{"compound": "NaNdS2", "space_group": "R-3m", "system": "(10-14) surface", "method": "r2SCAN meta-GGA", "surface energy [J/m²]": 0.48}
{"compound": "GdPt", "space_group": "Cmcm", "method": "r2SCAN meta-GGA", "bulk modulus [GPa]": 107}
{"compound": "NiBeY2O6", "space_group": "Fm-3m, cubic", "method": "r2SCAN+U", "density [g/cm³]": 6.02}
{"compound": "PbMnO3", "space_group": "P1", "method": "r2SCAN+rVV10", "density [g/cm³]": 7.11, "energy above competing phases [meV/atom]": 139, "cohesive energy [eV/atom]": 4.69, "states at Fermi level [per eV per atom]": 0.20}
{"compound": "Ni2Sc3Te2", "space_group": "P-3m1, trigonal", "method": "r2SCAN meta-GGA", "volume [Å³ per atom]": 21.1}
{"compound": "Al2Ba3Si3", "space_group": "P-62c, hexagonal", "method": "r2SCAN meta-GGA", "density [g/cm³]": 3.60, "energy above competing phases [meV/atom]": 117, "cohesive energy [eV/atom]": 3.78, "states at Fermi level [per eV per atom]": 0.40}
{"compound": "LiSi2N3", "space_group": "Cmc21, orthorhombic", "method": "evGW0", "calculated band gap [eV]": 7.63, "observed": "band gap = 6.4 eV (powder)"}
{"compound": "NbFe2NiO6", "space_group": "R3, rhombohedral", "method": "r2SCAN meta-GGA", "magnetic moment [μB per atom]": 0.70}
{"compound": "BiCd4O10B3", "space_group": "Cm, monoclinic", "method": "DFT (PBE)", "density [g/cm³]": 6.18, "energy above competing phases [meV/atom]": -1, "cohesive energy [eV/atom]": 4.75}
{"compound": "ZrGeTe", "space_group": "I4/mmm, tetragonal", "method": "r2SCAN meta-GGA", "bulk modulus [GPa]": 87}
{"compound": "Be2AgBSe4", "space_group": "I-42m, tetragonal", "method": "HSEsol", "volume [Å³ per atom]": 17.7}
{"compound": "ZnTi2N MAX phase", "method": "DFT (PBE)", "density [g/cm³]": 5.49, "energy above competing phases [meV/atom]": 29, "cohesive energy [eV/atom]": 5.27, "states at Fermi level [per eV per atom]": 0.53}
{"compound": "Be2BO3HF2", "space_group": "R32, rhombohedral", "method": "r2SCAN meta-GGA", "magnetic moment [μB per atom]": 0.00}
{"compound": "Ga5O6", "space_group": "P2/m", "method": "r2SCAN meta-GGA", "calculated band gap [eV]": 0.00}
{"compound": "ZrFeF6", "space_group": "Immm, orthorhombic", "method": "r2SCAN+U", "calculated least direct gap [eV]": 3.11}
{"compound": "CrCs2Cl6", "space_group": "I4/mmm, tetragonal", "method": "r2SCAN+U", "volume [Å³ per atom]": 30.2}
{"compound": "TlScS2O8", "space_group": "P-3m1, trigonal", "method": "an optimally tuned hybrid (PBE-based)", "tuned share of exact exchange at short range [%]": 34.9, "spread of the Wannier function that it's tuned on [Å²]": 1.65}
{"compound": "Tc3Rh", "space_group": "Pmm2", "method": "r2SCAN meta-GGA", "shear modulus [GPa]": 164, "Young's modulus [GPa]": 420}
{"compound": "SnPtNd", "space_group": "Pnma, orthorhombic", "method": "DFT (PBE)", "formation energy [eV per atom]": -1.03}
{"compound": "LiMg2Ga", "space_group": "Fm-3m", "method": "r2SCAN meta-GGA", "density [g/cm³]": 2.87, "energy above competing phases [meV/atom]": 3, "cohesive energy [eV/atom]": 2.16, "states at Fermi level [per eV per atom]": 0.22}
{"compound": "Ce4La3O10Te2", "space_group": "I4mm, tetragonal", "method": "DFT (PBE)", "magnetic moment [μB per atom]": 0.05}
{"compound": "SrP2N4", "space_group": "Ima2, orthorhombic", "method": "r2SCAN meta-GGA", "calculated least direct gap [eV]": 4.03}
{"compound": "Al2Ni3O8", "space_group": "C2/m, monoclinic", "method": "r2SCAN+U", "formation energy [eV per atom]": -1.69}
{"compound": "Al2CuRu", "space_group": "Fm-3m, cubic", "method": "r2SCAN meta-GGA", "shear modulus [GPa]": 60, "Young's modulus [GPa]": 163}